| Formula | Space group | System | Method | Remark | Mean atomic volume [Å3/atom] | measured |
|---|---|---|---|---|---|---|
| orthorhombic TiW2Pt | Ama2 | - | LDA | - | 15 | - |
| CaSn4 | I4/mmm | - | MS1 | - | 30 | - |
| Au2ZnSiS4 | Pmn21 | - | r2SCAN | - | 21 | - |
| monoclinic palladium selenite (PdSeO3) | P2_1/m | under biaxial strain of -2.4% in the (001) plane | LDA | - | 14 | unstrained PdSeO3 (P21/m): volume 15.14 Å³/atom (193 K, diffraction) |
| BaSr3H4P4 | Imm2 | - | HSE06 | - | 23 | - |
| tetragonal Pb7SnSe8 | P4/mmm | - | PET-OMat-S (machine-learned potential) | - | 30 | - |
| orthorhombic MgCdCu4O6 | Pmm2 | - | PBEsol | - | 11 | - |
| BaAgI5Br | P1 | - | HSE06 | - | 49 | - |
| Cs2BaMnBr6 | P-3m1 | - | HSE06 | - | 43 | - |
| Cd6SeS3Te2 | C2 | - | Stillinger-Weber (force field) | - | 28 | - |
| RuTi2 | I4/mmm | - | GAM | - | 15 | - |
| hexagonal Ag3Zn | P6_3/mmc | - | LDA | - | 15 | - |
| triclinic Pb4CdHgS4Se2 | P1 | - | MS1 | - | 28 | - |
| tetragonal Sn3Si7 | I-4m2 | -3% strain applied along the [110] axis | r2SCAN | - | 24 | - |
| tetragonal Ni3CuAl4 | P4/mmm | - | HSE06 | - | 12 | - |
| In2Se2S | Cm | - | r2SCAN+D3(BJ) | - | 26 | - |
| chalcopyrite zinc silicon nitride | - | under biaxial strain of +2.4% in the (001) plane | PET-OMAD-S (machine-learned potential) | - | 10 | - |
| rhombohedral AlGa | R-3m | - | PET-OMat-S (machine-learned potential) | - | 18 | - |
| rhombohedral W3Fe | R-3m | - | HISS | - | 15 | - |
| tetragonal Sc3SiO | P4/mbm | - | LDA | - | 15 | - |
| orthorhombic PdIrGeSi | Cmmm | - | SevenNet-l3i5 (machine-learned potential) | doubtful: it relaxed to a cell whose proportions differ from the given one's by over 8% | 15 | - |
| NaLi2I3Br6 | C2/m | - | HSE06 | - | 34 | - |
| cubic Ni4Al3In5 | P-43m | - | MS1 | - | 18 | - |
| monoclinic Ag2Ga2S3Te | C2 | under biaxial strain of +1.5% in the (001) plane | PBEsol | - | 23 | - |
| rhombohedral Zn2Ga2O5 | R3m | under biaxial strain of -3% in the (10-10) plane | r2SCAN+D4 | - | 11 | - |
| ZrTaGe2Si2 | C2/m | - | PBEsol | - | 16 | - |
| hcp rubidium | P6_3/mmc | - | MACE-MPA-0 (machine-learned potential) | - | 95 | Rb (Im-3m): volume 88.23 Å³/atom (77 K, diffraction) |
| monoclinic InAlSe2Te | Cm | under biaxial strain of -0.8% in the (001) plane | r2SCAN+D3(BJ) | - | 26 | - |
| trigonal AgSnGaF6 | P312 | external pressure of 5 GPa | AM05 | - | 14 | - |
| tetragonal Sr2MgLi | P4mm | - | PBEsol | - | 35 | - |
| GaSb3SeTe5 | Pm | - | rVV10 | - | 32 | - |
| CdHgMn2Te4 | P3m1 | - | LDA | not the ground state | 32 | - |